DFT results

| Formula | Space group | Case | Functional | Remark | Result | measured |
|---|---|---|---|---|---|---|
| ordered W0.5Mo0.5O3 | - | freestanding sheet, -2% uniaxial strain in its plane, at right angles to a shortest lattice vector | HSE06@PBE | doubtful | EA 7.40 eV | - |
| WMoSe4 | P-3m1 | -1% uniaxial strain along [11-20] | GFN1-xTB (tight binding) | - | average volume per atom 19.2 Å³/atom | - |
| 10H-silicon carbide | P3m1, trigonal | +2% uniaxial strain along [0001] | DFT-PBEsol | - | average volume per atom 10.5 Å³/atom | unstrained SiC (P3m1): volume = 10.34 Å³/atom (diffraction) |
| CdCl2-type nickel chloride | - | -4.5% biaxial strain in the (0001) plane | MACE-MPA-0+D3(BJ) (machine-learned potential) | - | average volume per atom 19.4 Å³/atom | unstrained NiCl2 (R-3m): volume = 20.31 Å³/atom (diffraction) |
| MnFe2Pd3 | Pmmm, orthorhombic | - | MACE-MPA-0 (machine-learned potential) | - | average volume per atom 14.4 Å³/atom | - |
| α-quartz silica | P3_221, trigonal | - | DFT (LDA) | - | bulk modulus K 50 GPa | bulk modulus = 37 GPa (quartz, 298 K) |
| Sc3AlO6 | Cm | - | DFT-PBE | - | direction-averaged hole mass m_h (harmonic mean) 2.529 m0 | - |
| ordered In0.75Al0.25P0.25As0.75 | Pm, monoclinic | - | DFT-PBEsol | - | softest optical mode frequency at q = 0 (negative if unstable) 50.06 cm-1 | - |